First-principles data

At the HSE06@PBE level, orthorhombic PbMg2SeTe2 (space group Imm2) shows a calculated min. direct gap of 2.169 eV.
According to WC, a two-dimensional (2D) nanosheet of In3Al2GaSe6 (in-plane εxx = εyy = +0.75%) has a calculated min. direct gap of 1.741 eV.
At the HSE06 level, tetragonal YNbO2Se2 (space group P-4m2) shows a calculated min. direct gap of 0.488 eV.
At the PBEsol+D3(BJ) level, tetragonal Ga2AlAs2P (space group I-4m2) shows a calculated min. direct gap of 1.405 eV.
Experimentally, GaAlO3 (alloy, R-3c) has a band gap of 6.45 eV (film, XPS energy-loss onset). According to PBE0@PBE, monoclinic GaAlO3 (space group C2/m) (-0.75% biaxial strain in the (001) plane) has a calculated min. direct gap of 6.231 eV.
According to PBEsol, KPb2PCl2 (space group P-6m2) (at 2 GPa) (remark: doubtful: the gap is so narrow that the bands may be crossed or inverted) has a calculated min. direct gap of 0.604 eV.
According to PBEsol, α-dilithium oxide (biaxially strained by +2.4% in the (001) plane) has a calculated min. direct gap of 5.008 eV.
According to PBEsol, rhombohedral Li2TaNbO6 (space group R3) (biaxially strained by +1.6% in the (0001) plane) has a calculated min. direct gap of 3.506 eV.
At the HSE06@PBE level, Al2PAs (space group P3m1) shows a calculated min. direct gap of 2.697 eV.
According to B3LYP, orthorhombic Pb2BiNbO6 (space group Pmm2) has a calculated min. direct gap of 3.062 eV.
According to HSE06@PBE, antifluorite dilithium sulfide (biaxially strained by +2% in the (001) plane) has a calculated min. direct gap of 5.174 eV.
At the PBE level, Ba2ZrTiO6 (space group P4/mmm) (+1.5% shear strain between [001] and [100]) shows a calculated min. direct gap of 2.323 eV.